DFT results

| formula | space group | case | expt. | theory | average volume per atom [Å³ per atom] |
|---|---|---|---|---|---|
| AsGa3InN3 | P3m1 | - | - | GFN1-xTB (tight binding) | 16.4 |
| AsGaInP | P3m1 | under 1 GPa pressure | - | PET-OMAD-S (machine-learned potential) | 23.7 |
| HfSnS4 | Cmmm | - | - | DFT (PBEsol) | 22.8 |
| NiRu5Ti4 | P4/mmm | (110) in-plane biaxial strain of -1% | - | PET-OMat-S (machine-learned potential) | 14.0 |
| CoFeNiPt | Pmmm | (010) in-plane biaxial strain of -0.8% | - | optB88-vdW | 12.4 |
| L12 Al3Y | Pm-3m | - | - | DFT-LDA | 18.4 |
| AlN | P6_3/mmc | +0.75% strain applied along the [11-20] axis | unstrained AlN (P63mc): volume = 10.43 Å³/atom (diffraction) | MEAM (force field) | 9.0 |
| SZr | P6_3/mmc | - | SZr (P4/nmm): volume = 19.88 Å³/atom (diffraction) | DFT-LDA | 16.7 |